At the r²SCAN level, Mn₃FeIr₆ (I4/mmm) shows a largest atomic moment of 3.55 μB, a magnetisation of 0.00 T, a size of the spin polarisation at Fermi level of 0.0 % and a lead of parallel spins over the best other order of -247 meV per magnetic atom. At the GGA-PBE level, URu₂In (Pa3̄) shows a largest atomic moment of 0.57 μB, a magnetisation of 0.10 T, a size of the spin polarisation at Fermi level of 50 % and a lead of parallel spins over the best other order of 11 meV per magnetic atom. At the r²SCAN level, LiMn₆Ge₄Sb₂ (P6/mmm) shows a largest atomic moment of 3.20 μB, a magnetisation of 0.99 T, a size of the spin polarisation at Fermi level of 15 % and a lead of parallel spins over the best other order of 22.6 meV per magnetic atom. According to r2SCAN+U, CsCrVF5 (Imma) (remark: the magnetic order is undecided) has a largest atomic moment of 2.90 μB, a magnetisation of 0.27 T and a lead of parallel spins over the best other order of -71 meV per magnetic atom. According to r²SCAN, Ni₂O₃(ClO₄) (P3̄) (remark: the magnetic order is undecided) has a largest atomic moment of 1.69 μB, a magnetisation of 0.09 T and a lead of parallel spins over the best other order of 0.0 meV per magnetic atom. At the r²SCAN level, LiCrMoCl₇ (C2) (remark: the magnetic order is undecided) shows a largest atomic moment of 2.73 μB, a magnetisation of 0.00 T and a lead of parallel spins over the best other order of -26 meV per magnetic atom. According to r²SCAN, Eu₃SiO (Pm3̄m) has a largest atomic moment of 6.65 μB, a magnetisation of 2.09 T, a size of the spin polarisation at Fermi level of 99 % and a lead of parallel spins over the best other order of 36 meV per magnetic atom. At the GGA-PBE level, ScFe₂Ge₂ (I4/mmm) shows a largest atomic moment of 1.52 μB, a magnetisation of 0.00 T, a size of the spin polarisation at Fermi level of 0.0 % and a lead of parallel spins over the best other order of -24 meV per magnetic atom. According to r2SCAN+U, Li₅Ni₈Al₅O₁₈ (Pm) has a largest atomic moment of 1.66 μB, a magnetisation of 0.00 T and a lead of parallel spins over the best other order of -107 meV per magnetic atom. According to r²SCAN, YMgCo₄ (F4̄3m) has a largest atomic moment of 1.72 μB, a magnetisation of 0.75 T, a size of the spin polarisation at Fermi level of 65 % and a lead of parallel spins over the best other order of 64 meV per magnetic atom. Measurements on it find an ordered moment of 1 μB (for Co, spontaneous magnetization per Co atom). At the r2SCAN+rVV10 level, NaFeCl₄ (P2₁2₁2₁) shows a largest atomic moment of 3.79 μB, a magnetisation of 0.00 T and a lead of parallel spins over the best other order of -5 meV per magnetic atom. At the r2SCAN+U level, K₂CoPdF₆ (P2₁/c) shows a largest atomic moment of 2.57 μB, a magnetisation of 0.08 T and a lead of parallel spins over the best other order of -131 meV per magnetic atom.